First-principles data

According to GGA-PBE, AlGaAs$_{2}$ (space group Cm, monoclinic) (ordered, space group R3m) has a computed electronic band gap of 0.67 eV.
At the PW91 level, Cd$_{2}$AsCl (space group P3m1, trigonal) ((0001) in-plane biaxial strain of +2.4%, no out-of-plane cell relaxation) (remark: doubtful) shows an elastic strain energy of 8.283 meV per atom.
According to r2SCAN meta-GGA, Sn$_{2}$Cu$_{3}$Ag$_{3}$ (space group P$\bar{6}$m2, hexagonal) has a mean atomic volume of 16.6 Å³ per atom.
According to GGA-PBEsol, InCdAlO$_{4}$ (space group R3m, rhombohedral) (pressurized to 7.5 GPa) (remark: without LO-TO splitting) has a highest phonon wavenumber at q = 0 (without LO–TO splitting) of 710 cm-1.
According to PET-MAD-S 1.6 (machine-learned potential), Ga$_{3}$InAs$_{2}$Sb$_{2}$ (space group P3m1, trigonal) ((0001) in-plane biaxial strain of +2.4%, no out-of-plane cell relaxation) (remark: without LO-TO splitting) has a highest phonon wavenumber at q = 0 (without LO–TO splitting) of 243 cm-1.
At the GGA-PBEsol level, V$_{3}$CN$_{2}$ (space group C2/m, monoclinic) shows a computed electronic band gap of 0.00 eV.
According to optB88-vdW, Sn$_{3}$ZnO$_{4}$ (space group P4mm, tetragonal) (pressurized to 1.5 GPa) has a computed minimum direct band gap of 1.598 eV.
According to DFT-LDA, Zr3Si3N8 (space group R3) (remark: doubtful: it includes the strain energy of another functional's geometry) has an enthalpy of formation of -1.66 eV atom⁻¹.
According to r2SCAN meta-GGA, cubic PbHfO3 (space group Pm-3m) (started as Pmmm) has a mean atomic volume of 13.9 Å³ per atom. As measured, PbHfO3 (Pbam) has a volume of 14.12 Å³/atom (diffraction).
At the GGA-PBEsol level, Pt5Te4 (space group P21/c) (on the lattice of Pt5Se4) shows a computed electronic band gap of 0.00 eV.
According to GGA-PBEsol, antiperovskite PdMn$_{3}$N (space group Pm$\bar{3}$m, cubic) (remark: not the ground state) has a density of states within about 0.2 eV of the Fermi energy of 0.853 states/eV per atom, a spin polarisation in the vicinity of the Fermi level of 7.33 %, a largest on-site spin moment of 2.783 μB, an arithmetic mean of the Voigt and Reuss shear moduli of 74.63 GPa, an E$_{Hill}$ of 194.2 GPa and a stiffness matrix element C11 of 254.7 GPa.
According to DFT-LDA, spinel CdCr2S4 (space group Fd-3m) (spins ferromagnetic) has a mean atomic volume of 18.1 Å³ per atom. Experiment gives CdCr2S4 (Fd-3m) a volume of 19.05 Å³/atom (diffraction).
At the revPBE+D3(BJ) level, 1T-stannic selenide ([1$\bar{1}$00] axis strained uniaxially by +1.5%) shows a mean atomic volume of 24.9 Å³ per atom. In experiments on unstrained SnSe2 (P-3m1), the volume is 25.73 Å³/atom (diffraction).
According to GGA-PBEsol, 2H-carborundum (space group P6$_{3}$mc, hexagonal) (uniaxial ε_[0001] = -1.5%, ε$_{⊥}$ = 0) has an electron band mass of 0.35 m0. As measured, unstrained SiC (phase not stated) has an electron mass of 0.6 m_e.
According to PBE+D2, Sc$_{2}$MgSiO$_{6}$ (space group P$\bar{6}$m2, hexagonal) (remark: doubtful: it includes the strain energy of another functional's geometry) has an enthalpy of formation of -2.97 eV atom⁻¹.
According to PBE+D3(BJ), Sn2SSe3 (space group P3m1) has a computed electronic band gap of 0.46 eV.
At the DFT-LDA level, Nb$_{2}$ZrN$_{3}$ (space group I4/mmm, tetragonal) (fixed TiNb$_{2}$N$_{3}$ cell) shows a density of states within about 0.2 eV of the Fermi energy of 0.401 states/eV per atom.
According to GGA-PBEsol, Al$_{4}$P$_{3}$As (space group Amm2, orthorhombic) ([010] axis strained uniaxially by +1.2%) has a mean atomic volume of 21.1 Å³ per atom.
According to DFT-LDA, Ti$_{8}$CN$_{3}$ (space group C222, orthorhombic) ((001) biaxial strain, ε = +2.4%) has a density of states within about 0.4 eV of the Fermi energy of 0.509 states/eV per atom, an elastic strain energy of 13.34 meV per atom and an avg. in-plane stress (+ = tension) of 7.138 GPa.
According to DFT-LDA, wurtzite InN (space group P63mc) (-3% biaxial strain in the (10-10) plane) (remark: without LO-TO splitting) has a highest phonon wavenumber at q = 0 (without LO–TO splitting) of 598 cm-1. Experimentally, InN (F-43m) has a highest zone-centre phonon of 457 cm⁻¹ (film, Raman scattering).
According to GGA-PBE, Al$_{3}$P$_{2}$As (space group P3m1, trigonal) ([0001] axis strained uniaxially by -1.5%) has an elastic strain energy of 2.158 meV per atom and a uniaxial tensile stress (negative in compression) of -2.076 GPa.
At the WC level, Zn$_{3}$Mn (space group Pm$\bar{3}$m, cubic) (fixed MnNi$_{3}$ cell) shows a density of states within about 0.2 eV of the Fermi energy of 0.336 states/eV per atom, an average Fermi velocity of 4.405 10⁵ m/s, a spin polarisation in the vicinity of the Fermi level of 2.24 % and a largest on-site spin moment of 1.480 μB. As measured, unstrained Zn3Mn (α) has an ordered moment of 2.5 μB (for Mn, neutron diffraction).
According to DFT-LDA, caesium (Cs) (space group Im$\bar{3}$m, cubic) ((111) in-plane biaxial strain of +3%, no out-of-plane cell relaxation) has a computed electronic band gap of 0.00 eV. Experimentally, unstrained Cs (bcc, Im-3m) has a band gap of 0 eV (a metal, no gap).
According to PET-OMAD-S (machine-learned potential), Zn$_{3}$Cd$_{3}$STe$_{5}$ (space group Cm, monoclinic) (remark: without LO-TO splitting) has a highest phonon wavenumber at q = 0 (without LO–TO splitting) of 263 cm-1.